At the DFT-PBEsol level, FeBi [Cmcm] (remark: not the ground state) shows a density of 11.39 g/cm³, a mean distance to the nearest neighbour of 2.709 Å, a lattice constant a of 3.846 Å, a lattice constant b of 7.428 Å, a lattice constant c of 5.407 Å and a mean distance from the Bi site to its 6 nearest neighbours of 2.715 Å. At the MACE-MPA-0 (machine-learned potential) level, Li2PbSb2O7 [I4/mmm] (remark: without LO-TO splitting) shows a highest zone-center phonon frequency of 704 cm⁻¹. At the hybrid DFT (HSE06) level, CoCO3 [R-3c] shows a computed smallest direct gap of 4.842 eV and a largest spin moment on one atom of 2.748 μB. According to DFT-PBEsol, a sheet of ordered BaSn0.5Ge0.5S2 (remark: doubtful) has an electron affinity of 2.3 eV. According to revPBE+D3(BJ), ordered GaSe0.5S0.5 [P-6m2] has a computed smallest direct gap of 1.032 eV. At the DFT (LDA) level, CrNbS2Se2 [P2/m] (+2.4% uniaxial deformation along [010]) shows a net magnetic moment of 0.4 μB per atom. At the DFT (r2SCAN) level, RuCoSi4 [R-3m] shows a density of states within about 0.2 eV of the Fermi level of 0.337 states/eV per atom. According to DFT-PBE, Ru3IrO8 [P2/m] has a density of states within about 0.4 eV of the Fermi level of 0.607 states/eV per atom. In experiments on ZnO (P63mc), the volume is 11.80 Å³/atom (diffraction). According to rev-vdW-DF2, B1 ZnO has a volume of 10 Å³ per atom. At the DFT (r2SCAN) level, ScIn2GaO6 [R3] shows a hole mass (harmonic mean over directions) of 2.071 m_e. According to PET-OMat-S (machine-learned potential), TiRuNiAl [P4mm] has a shear modulus (Hill average) of 87.59 GPa, a Young's modulus (Hill average) of 225.6 GPa, an elastic constant C11 of 287.6 GPa, an elastic constant C12 of 127.4 GPa, an elastic constant C13 of 114.1 GPa and an elastic constant C33 of 310.8 GPa. According to DFT-PBEsol, ScInGa2O6 [R3] has a density of 6.050 g/cm³, a mean distance to the nearest neighbour of 1.970 Å, a lattice constant a of 5.221 Å, a lattice constant c of 13.79 Å and a mean distance from the Ga site to its 6 nearest neighbours of 2.024 Å. As measured, ThS (Fm-3m) has a bulk modulus of 145 GPa (static compression). According to DFT-PBEsol, ThS [Fm-3m] has a bulk modulus of 132 GPa. At the DFT (r2SCAN) level, CuZnS2 [P3m1] ((0001)-plane biaxial strain: +3%) shows a density of states within about 0.2 eV of the Fermi level of 0.522 states/eV per atom, a mean Fermi velocity of 3.585 10⁵ m/s, an energy relative to the unstrained cell of 15.34 meV/atom and a mean in-plane stress, positive in tension of 4.291 GPa. As measured, ScFeGe (P-62m) has an ordered moment of 0.53 μB (for Fe, at 4 K, by neutron diffraction, on a single crystal). At the DFT (LDA) level, ScFeGe [P-62m] ((10-10)-plane biaxial strain: +1%) shows a density of states within about 0.2 eV of the Fermi level of 1.132 states/eV per atom, a spin polarisation near the Fermi level of -51.62 % and a largest spin moment on one atom of 1.735 μB. According to DFT (LDA), MoSeTe [P-6m2] has a volume of 22 Å³ per atom. At the MACE-MPA-0 (machine-learned potential) level, Ti2CoSi [F-43m] shows a volume of 13 Å³ per atom. At the PBE+U level, Cs3CuNiO4 [Cmcm] shows a largest spin moment on one atom of 0.000 μB. According to DFT-PBE, IrCo [R-3m] has a net magnetic moment of 0.0 μB per atom. According to HSE06@PBE, GaAl2N2As [P21] has a computed band gap of 2.9 eV. At the PET-OMAD-S (machine-learned potential) level, ordered Hg0.5Mg0.5S [Cm] shows a bulk modulus of 57 GPa. At the SevenNet-l3i5 (machine-learned potential) level, ZrVC2 [P4/mmm] shows a lowest optical phonon at the zone centre (negative if imaginary) of -152.1 cm⁻¹. At the revPBE level, GaBNSb [Pmm2] (pressure: 3 GPa) shows a density of states within about 0.2 eV of the Fermi level of 0.240 states/eV per atom. According to HSE06@PBE, K2AgI3 [P-3m1] has a computed band gap of 3.6 eV. According to GLLB-SC, a sheet of WMoS3Se (-1.6% uniaxial strain in its plane, at right angles to a shortest lattice vector) has a mean electron effective mass of 0.41 electron masses. At the DFT-PBEsol level, Sr2ZrRuO6 [C2/m] (under uniaxial strain of +1.5% in the [100] direction, other dimensions fixed) shows a computed band gap of 0.0 eV. According to DFT (r2SCAN), HfRe2 [P63/mmc] ((0001)-plane biaxial strain: +1.5%) has a volume of 17 Å³ per atom. At the DFT-PBEsol level, ordered ZnSiS1.5Te1.5 [C2/m] (+4.5% shear, axes [001] and [010]) shows a density of states within about 0.2 eV of the Fermi level of 0.277 states/eV per atom, an energy relative to the unstrained cell of 3.035 meV/atom and a shear stress of 0.968 GPa. In the lab, unstrained ScAlO3 (perovskite, Pnma) shows a density of 4.28 g/cm³. According to DFT-PBEsol, ScAlO3 [R3] ((0001)-plane biaxial strain: -0.5%) has a lattice constant a of 5.028 Å, a lattice constant c of 27.23 Å, a density of 4.009 g/cm³, a mean distance to the nearest neighbour of 1.928 Å, a shortest distance from Sc to its first shell of neighbours of 1.987 Å and a longest distance from Sc to its first shell of neighbours of 2.202 Å. At the MACE-MPA-0 (machine-learned potential) level, PNbS4 [I-4] shows a bulk modulus of 7 GPa. Experiment gives MgZn2O3 (alloy, P63mc) a band gap of 3.99 eV (film, optical transmission). According to DFT-PBEsol, MgZn2O3 [I-4m2] (+1% biaxial strain in the (100) plane, other dimensions held) has a computed band gap of 1.3 eV. At the PET-MAD-S 1.6 (machine-learned potential) level, ordered Ba0.5Ca0.5IrO3 [P4/mmm] (pressure: 3 GPa) shows a volume of 12 Å³ per atom.